{"formula": "GaIn3As3Sb", "sg": "P3m1", "xc": "r2SCAN meta-GGA", "V/N [A^3/atom]": 28.7}
{"formula": "ordered SiSe0.5S1.5", "sg": "P21, no. 4", "xc": "DFT-LDA", "conduction-band effective mass [m_0]": 0.49}
{"formula": "Hf2PdAu3", "sg": "P4mm, no. 99", "xc": "r²SCAN+D3(BJ)+SOC", "N(E) within ~0.2 eV of EF [states/eV per atom]": 0.231}
{"formula": "SrCa4CdTe6", "sg": "C2/m, no. 12", "xc": "rev-vdW-DF2", "formation enthalpy [eV/atom]": -1.50}
{"formula": "S (elemental sulfur)", "sg": "C2221, no. 20", "case": "(001) plane strained biaxially by +1.5%, remaining dimensions unchanged", "xc": "r²SCAN+D3(BJ)", "computed VBM–CBM gap [eV]": 1.93, "experiment": "unstrained S (native sulfur, Fddd): band gap 2.6 eV (approximate)"}
{"formula": "PdAs2 (palladium diarsenide)", "sg": "C2/c, no. 15", "xc": "EV93", "conduction-band effective mass [m_0]": 0.14}
{"formula": "SnMoS2Se2", "sg": "P-6m2", "xc": "SCAN+rVV10", "formation enthalpy [eV/atom]": -0.40}
{"formula": "Ba3SrHf2Se6S2", "sg": "C2, no. 5", "xc": "DFT (PBEsol)", "formation enthalpy [eV/atom]": -1.73}
{"formula": "Mg2Sn2Se3Te", "sg": "Cm, no. 8", "xc": "DFT-LDA", "formation enthalpy [eV/atom]": -0.74}
{"formula": "Sc2InAlN4", "sg": "P2/m, no. 10", "xc": "PET-OMAD-S (machine-learned potential)", "bulk modulus B [GPa]": 207}
{"formula": "Rb2I2BrCl", "sg": "Cm, no. 8", "case": "superlattice with 1/1 periodicity", "xc": "r²SCAN+D3(BJ)", "remark": "doubtful: it includes the strain energy of another functional's geometry", "formation enthalpy [eV/atom]": -1.59}
{"formula": "Ti2AgCu", "sg": "P4mm, no. 99", "xc": "r2SCAN meta-GGA", "V/N [A^3/atom]": 15.5}
{"formula": "Mg2CdZn2Se5", "sg": "I-4m2, no. 119", "case": "lattice fixed to that of Mg2CdZn2S5", "xc": "HSE06 hybrid DFT", "computed VBM–CBM gap [eV]": 3.12}
{"formula": "La2Ag4ZnIn3", "sg": "Amm2, no. 38", "case": "+4.5% [100]/[010] shear strain", "xc": "HSE06 hybrid DFT", "remark": "doubtful", "N(E) within ~0.2 eV of EF [states/eV per atom]": 0.511}
{"formula": "LaRhGe3", "sg": "I4mm, no. 107", "xc": "r2SCAN meta-GGA", "remark": "without LO-TO splitting", "highest optical phonon frequency at Γ [cm^-1]": 255, "experiment": "highest zone-centre phonon 267.1 cm⁻¹ (body-centred tetragonal, non-centrosymmetric, single crystal, 10 K, Raman scattering)"}
{"formula": "zinc orthosilicate-III", "case": "(010) plane strained biaxially by +1%, remaining dimensions unchanged", "xc": "DD-PBE0", "computed direct band gap [eV]": 6.277, "experiment": "unstrained Zn2SiO4 (willemite, R-3): band gap 5.4 eV"}